Computed values

- B19 WIr: LAK density of states within about 0.2 eV of the Fermi level 0.576 states/eV per atom, mean Fermi velocity 5.960 10⁵ m/s
- LiYVO4 [P4/nmm]: PBE+U formation energy -2.9 eV/atom
- MoNi [R-3m], using the MoCu cell parameters: PBEsol density of states within about 0.2 eV of the Fermi level 1.287 states/eV per atom, mean Fermi velocity 4.065 10⁵ m/s, largest spin moment on one atom 0.000 μB
- Re2N3F3 [C2]: r²SCAN (remark: doubtful) density of states within about 0.2 eV of the Fermi level 0.104 states/eV per atom
- D022 tantalum trialuminide, +1% [110] uniaxial strain: PBEsol lowest optical phonon at the zone centre (negative if imaginary) 161.9 cm⁻¹
- In2Ga3AlN6 [Pm]: PET-OMat-S (machine-learned potential) (remark: without LO-TO splitting) highest zone-center phonon 716 cm-1
- TiNb3C2N2 [P-6m2]: r²SCAN density of states within about 0.2 eV of the Fermi level 0.405 states/eV per atom, shear modulus (Hill average) 127.4 GPa, Young's modulus (Hill average) 335.5 GPa, elastic constant C11 567.0 GPa, elastic constant C12 183.6 GPa, elastic constant C13 153.6 GPa
- TiSn3O8 [Immm], -4.5% [100] uniaxial strain: r²SCAN (remark: without LO-TO splitting) highest zone-center phonon 784 cm-1
- InBNSb [P3m1]: PET-OMat-S (machine-learned potential) lowest optical phonon at the zone centre (negative if imaginary) 67.87 cm⁻¹
- Fe7Ni [P-6m2], uniaxially strained by -3% along [0001], zero transverse strain: PBEsol mean distance to the nearest neighbour 2.335 Å, shortest distance from Fe to its first shell of neighbours 2.316 Å, longest distance from Fe to its first shell of neighbours 2.432 Å
- Cd4Zn2S3Se3 [P3m1]: PBE hole mass (harmonic mean over directions) 0.290 m_e
- CoIn3 [P42/mnm], -0.75% biaxial strain in the (001) plane: PET-OMAD-S (machine-learned potential) volume 20 Å³/atom [experiment: unstrained CoIn3 (P42/mnm): volume = 20.68 Å³/atom (diffraction)]
- CSi7 [P-43m]: GFN1-xTB (tight binding) bulk modulus 106 GPa
- Ni2GaBi [Pmn2_1], +1.6% (001) biaxial strain, out-of-plane dimension fixed: revPBE density of states within about 0.2 eV of the Fermi level 0.630 states/eV per atom
- In2Al3As5 [C2], -1.5% biaxial strain in the (001) plane, other dimensions held: PBEsol hole mass (harmonic mean over directions) 0.172 m_e, energy relative to the unstrained cell 5.579 meV/atom, mean in-plane stress, positive in tension -2.450 GPa
- Al2PAs [Ima2]: TPSS (remark: doubtful: it includes the strain energy of another functional's geometry) formation energy -0.6 eV/atom
- CuInAsCl [I212121], +2% biaxial strain in the (100) plane: LDA energy relative to the unstrained cell 2.662 meV/atom, mean in-plane stress, positive in tension 0.878 GPa
- defect chalcopyrite CdAl2Te4 [I-4], +3% (001) biaxial strain, out-of-plane dimension fixed: r2SCAN+rVV10 hole mass (harmonic mean over directions) 0.367 m_e
- Zn2GaIn3O8 [R-3m], +2.4% (0001) biaxial strain, out-of-plane dimension fixed: PET-OMat-S (machine-learned potential) energy relative to the unstrained cell 13.64 meV/atom, mean in-plane stress, positive in tension 6.741 GPa
- SnGe2SiO8 [Pmmm], +1.5% (001) biaxial strain, out-of-plane dimension fixed: PBE energy relative to the unstrained cell 8.296 meV/atom, mean in-plane stress, positive in tension 8.933 GPa
- Ga2AlAs3 [P3m1]: GW (G0W0@PBE) theoretical smallest direct gap 1.155 eV
- CoZnTe2 [P-3m1], +1.5% [11-20] uniaxial strain: PET-OMat-S (machine-learned potential) volume 21 Å³/atom
- Ga2Al2SnO8 [C2/m], +1% [001] uniaxial strain: PBE hole mass (harmonic mean over directions) 2.899 m_e, energy relative to the unstrained cell 0.736 meV/atom, uniaxial stress, positive in tension 2.224 GPa
- CoCu [P63/mmc]: PBEsol lattice constant a 2.455 Å, lattice constant c 8.310 Å, density 9.377 g/cm³, mean distance to the nearest neighbour 2.455 Å